Simulation summary

FOV (P4₁2₁2), (0 0 1) slab, 4.6 Å film by r2SCAN meta-GGA => maximum local spin moment 1.644 Bohr magnetons
CsCrSe2 (R-3m), (11-20) surface, 5.8 Å film by DFT (PBEsol) => maximum local spin moment 3.040 Bohr magnetons
BaMnF6 (R-3m) by HSE06 hybrid DFT => maximum local spin moment 2.674 Bohr magnetons
Br₂Cl₄Cs₂Mn (I4/mmm) by WC => maximum local spin moment 2.820 Bohr magnetons
Te₂V (R3m), 2D slab, 4 layers by r2SCAN+rVV10 => maximum local spin moment 1.239 Bohr magnetons
Cl₆NaTi₂ (P3̄1m) by MGGAC => maximum local spin moment 1.289 Bohr magnetons
NiO₄P (I4₁md) by DFT-LDA => maximum local spin moment 0.804 Bohr magnetons
Mg2Fe3P (R-3m) by HSE06 hybrid DFT (remark: not the ground state) => maximum local spin moment 2.756 Bohr magnetons
Mo₃S₆Se₂V (P6̄m2) by TM (remark: doubtful: the moment doesn't fit the electron count, so bands are partly filled on this k-mesh) => maximum local spin moment 0.862 Bohr magnetons
CuMgO₄Pd (Imma) by MS-PBEl => maximum local spin moment 0.662 Bohr magnetons
Cl₆Mn₂Pb (P3̄1m), (112̄0) slab, 6.4 Å film by r2SCAN meta-GGA (remark: doubtful: the result may have an error that comes from the set-up or the analysis) => maximum local spin moment 4.476 Bohr magnetons
LiO₆Si₂Ti pyroxene, (0 0 1) slab, 7.4 Å film by HSE12 => maximum local spin moment 0.707 Bohr magnetons
Cl₄NV (P1̄), silicon-on-nitrogen substitution (Si(N)), 1 in 6 by r2SCAN+rVV10 (remark: doubtful: differences from other cells or methods may come from unequal k-meshes, smearings or other settings) => maximum local spin moment 1.877 Bohr magnetons
cubic double perovskite AlNbO₆Sr₂, zinc-on-aluminum substitution (Zn(Al)), 1 in 4 by r2SCAN meta-GGA => maximum local spin moment 0.177 Bohr magnetons
gahnite (Al₂O₄Zn), copper-on-zinc substitution (Cu(Zn)), 1 in 8 by r2SCAN meta-GGA (remark: doubtful: the run may have ended in a false, metastable or unconverged electronic or spin state) => maximum local spin moment 0.668 Bohr magnetons
Ba₂S₃SeV (P2₁) by HSE06 hybrid DFT => maximum local spin moment 1.028 Bohr magnetons
CoGeNi₆ (Cm), close pair by HSE06 hybrid DFT => maximum local spin moment 2.200 Bohr magnetons
CrKO₆Os (P312), (112̄0) slab, 7.6 Å film by r2SCAN meta-GGA (remark: not the ground state) => maximum local spin moment 1.584 Bohr magnetons
Cl₄Pa, slab cut parallel to the (001) plane, about 8 Å thick, with F for the outermost Cl by DFT (PBEsol) => maximum local spin moment 0.795 Bohr magnetons
Rb2LiCrI6 (P-3m1), (10-10) surface, 13.6 Å film by HISS => maximum local spin moment 3.336 Bohr magnetons
LiLa2RuO6 (C2/m) by r2SCAN meta-GGA (remark: not the ground state) => maximum local spin moment 1.750 Bohr magnetons; vs experimental value: LiLa2RuO6 (P21/c): ordered moment 2.2 μB (for Ru, give or take 0.2, by neutron diffraction)
I₃Np (P6₃/m), (0001) slab, 9.1 Å film by HSE06 hybrid DFT (remark: not the ground state) => maximum local spin moment 3.972 Bohr magnetons
CdFe₂O₄ (I4₁/amd) by WC => maximum local spin moment 3.728 Bohr magnetons
O₆Ta₂V (P4₂/mnm) by MS1 (remark: not the ground state) => maximum local spin moment 2.455 Bohr magnetons